[SCAN+rVV10] orthorhombic LaCu10In in Pmmm: near-Fermi-level density of states (DOS, window half-width ≈ 0.4 eV) = 0.383 states/eV per atom
[DFT-HSE06] Sr2TiTaO6 in Fm-3m: near-Fermi-level density of states (DOS, window half-width ≈ 0.4 eV) = 0.172 states/eV per atom
[DFT (LDA)] monoclinic Zr4Zn2In5 in P2/m, neutral V_Zr (13-fold site), 33 atoms per supercell: near-Fermi-level density of states (DOS, window half-width ≈ 0.4 eV) = 0.561 states/eV per atom
[DFT-r2SCAN] tetragonal NiAu2In in P4/mmm, neutral In_Ni, 32 atoms per supercell: near-Fermi-level density of states (DOS, window half-width ≈ 0.4 eV) = 0.462 states/eV per atom
[DFT (LDA)] orthorhombic Ru3AuAl4 in Pmmm, Pd_Ru (14-fold site), 1 in every 12 substituted: near-Fermi-level density of states (DOS, window half-width ≈ 0.4 eV) = 0.247 states/eV per atom
[r2SCAN+rVV10+SOC] hexagonal La3Pt2CuIn3 in P-62m: near-Fermi-level density of states (DOS, window half-width ≈ 0.4 eV) = 0.548 states/eV per atom
[r2SCAN+D3(BJ)-ATM] monoclinic Si7C3 in Cm, Al_Si (site 4 of 7), 1 in every 21 substituted: near-Fermi-level density of states (DOS, window half-width ≈ 0.4 eV) = 0.061 states/eV per atom
[DFT-r2SCAN] monoclinic Pb6S5 in C2/m: near-Fermi-level density of states (DOS, window half-width ≈ 0.4 eV) = 0.150 states/eV per atom, modulus of rigidity (Hill average) = 19.31 GPa, polycrystalline Young's modulus (Hill) = 50.81 GPa, isotropic Poisson ratio (VRH) = 0.316, longitudinal sound speed in the polycrystalline material = 3.066 km s⁻¹, transverse elastic wave velocity in the polycrystal = 1.592 km s⁻¹
[DFT-HSE06] CaMgY2Au4 in R-3m, Ti substituting for Ca, 1 in 4: near-Fermi-level density of states (DOS, window half-width ≈ 0.4 eV) = 0.438 states/eV per atom
[r2SCAN+SOC] Sc2TiRh5B2 in P4/mbm, Hf substituting for Sc, 1 in 8: near-Fermi-level density of states (DOS, window half-width ≈ 0.4 eV) = 0.295 states/eV per atom
[optB88-vdW] PtGe2 in P-1, neutral Pt-on-Ge antisite (site 1 of 2), 36-atom cell: near-Fermi-level density of states (DOS, window half-width ≈ 0.4 eV) = 0.404 states/eV per atom
[DFT-PBEsol] L12 VCo3: near-Fermi-level density of states (DOS, window half-width ≈ 0.4 eV) = 1.013 states/eV per atom
[DFT-HSE06] tetragonal Ir2CuO6 in P4_2/mnm, F_O (site 1 of 2), 1 in every 24 substituted (remark: doubtful: the cells may differ in a second way, such as a distortion that only some of them made, so their differences needn't come from the stated change): near-Fermi-level density of states (DOS, window half-width ≈ 0.4 eV) = 0.336 states/eV per atom
[DFT-HSE06] cubic Ba2IrMnO6 in Fm-3m, neutral V_Ir, 40 atoms per supercell: near-Fermi-level density of states (DOS, window half-width ≈ 0.4 eV) = 0.109 states/eV per atom, spin polarization near the Fermi level = 22.86 %, total spin moment per cell = 22.6 Bohr magnetons, highest spin magnetic moment among all atomic sites = 3.872 Bohr magnetons
[BLYP] orthorhombic Y2NiPdAs2 in Pmc2_1: near-Fermi-level density of states (DOS, window half-width ≈ 0.4 eV) = 0.378 states/eV per atom
[DFT-HSE06] rhombohedral Zr3NbS8 in R-3m, neutral V_S (next to 3 Zr), 24 atoms per supercell: near-Fermi-level density of states (DOS, window half-width ≈ 0.4 eV) = 0.405 states/eV per atom
[HISS] D03 Mn3Si (remark: doubtful: the run may have ended in a false, metastable or unconverged electronic or spin state): near-Fermi-level density of states (DOS, window half-width ≈ 0.4 eV) = 0.263 states/eV per atom, spin polarization near the Fermi level = 45.64 %, highest spin magnetic moment among all atomic sites = 3.587 Bohr magnetons; vs observed: ordered moment = 0.19 μB (single crystal, for Mn, single-crystal neutron diffraction)
[DFT-r2SCAN] LaPt4Al3 in R-3m: near-Fermi-level density of states (DOS, window half-width ≈ 0.4 eV) = 0.274 states/eV per atom
[DFT-r2SCAN] Ru4IrNi2 in P3m1, Pt substituting for Ru (site 5 of 8), 12.5% Pt: near-Fermi-level density of states (DOS, window half-width ≈ 0.4 eV) = 1.160 states/eV per atom
[LAK] CaMg14Hf in P4/mmm: near-Fermi-level density of states (DOS, window half-width ≈ 0.4 eV) = 0.504 states/eV per atom
[DFT-PBEsol] A15 Ta3Au, Sc_Ta, x_Sc = 4.17%: near-Fermi-level density of states (DOS, window half-width ≈ 0.4 eV) = 1.050 states/eV per atom
[DFT-PBEsol] LiPd2 in Fd-3m, Au substituting for Li, 1 in 8: near-Fermi-level density of states (DOS, window half-width ≈ 0.4 eV) = 0.474 states/eV per atom
[DFT (LDA)] hexagonal TaW3S2Se6 in P-6m2: near-Fermi-level density of states (DOS, window half-width ≈ 0.4 eV) = 0.189 states/eV per atom
[DFT (LDA)] Y8GaGe3Te4 in R-3m, neutral Te-on-Y antisite (next to 3 Ge and 3 Te), 32-atom cell: near-Fermi-level density of states (DOS, window half-width ≈ 0.4 eV) = 0.426 states/eV per atom
[DFT (LDA)] Hf2Ti3MoSi4 in Pm: near-Fermi-level density of states (DOS, window half-width ≈ 0.4 eV) = 0.534 states/eV per atom
[DFT-PBEsol] orthorhombic Nb8C3N5 in Amm2, Cl_C (site 2 of 3), 1 in every 6 substituted: near-Fermi-level density of states (DOS, window half-width ≈ 0.4 eV) = 0.338 states/eV per atom
[DFT-PBEsol] La2ScPt2 in P4/mbm, Zn substituting for Pt, 1 in 12: near-Fermi-level density of states (DOS, window half-width ≈ 0.4 eV) = 1.065 states/eV per atom
[DFT-r2SCAN] Ta3Ni in Pm-3n, neutral Ni vacancy, 32-atom cell: near-Fermi-level density of states (DOS, window half-width ≈ 0.4 eV) = 0.958 states/eV per atom
[r2SCAN+rVV10] trigonal PtNiAl3 in P3m1, neutral V_Al (site 1 of 9), 45 atoms per supercell: near-Fermi-level density of states (DOS, window half-width ≈ 0.4 eV) = 0.260 states/eV per atom
[DFT-r2SCAN] Al4Hf2ZrC6 in R-3m, neutral Zr-on-Hf antisite, 52-atom cell (remark: doubtful): near-Fermi-level density of states (DOS, window half-width ≈ 0.4 eV) = 0.120 states/eV per atom
[MS-B86bl] tetragonal RuCuAl3 in I4mm, neutral V_Cu, 25 atoms per supercell: near-Fermi-level density of states (DOS, window half-width ≈ 0.4 eV) = 0.234 states/eV per atom
[DFT-PBEsol] triclinic Au2SiSb5Se6 in P1, intermediate pair: near-Fermi-level density of states (DOS, window half-width ≈ 0.4 eV) = 0.331 states/eV per atom